Simulation summary

crystal  symmetry  system  theory  volume per atom [Å3/atom]  observed
CuAlBi  P63mc  -  vdW-DF3-opt2  22  -
PtTa  P4/nmm  +1.5% biaxial strain parallel to (100)  PET-OMat-S (machine-learned potential)  17  -
Ca<sub>2</sub>RbCl<sub>5</sub>  Immm  pressure: 3 GPa  PET-MAD-S 1.6+D3(BJ) (machine-learned potential)  24  -
Ag2GaBSe4  I-4  -  HSE06  22  -
LiGeSb  P6<sub>3</sub>mc  -  r2SCAN+SOC  24  -
Cd<sub>8</sub>S<sub>6</sub>SeTe  R3m  -1% [0001] uniaxial strain  GGA-PBEsol  26  -
NbTl<sub>2</sub>FrSe<sub>4</sub>  I-42m  -  r2SCAN+D3(BJ)-ATM  35  -
Al<sub>5</sub>N<sub>2</sub>As<sub>3</sub>  R3m  -  GGA-PBEsol  17  -
palmierite (PbK<sub>2</sub>S<sub>2</sub>O<sub>8</sub>)  -  -  MACE-MPA-0 (machine-learned potential)  15  volume = 14.00 Å³/atom (diffraction)
Rb2ZrF6  Fm-3m  -  PET-MAD-S 1.6 (machine-learned potential)  19  Rb2ZrF6 (P-3m1): volume = 17.60 Å³/atom (diffraction)
Pb5S4Te  R-3m  -2% biaxial strain in the (11-20) plane  PBE0  27  -
Cu<sub>4</sub>PdSr  P-6m2  -  SCAN+rVV10  16  -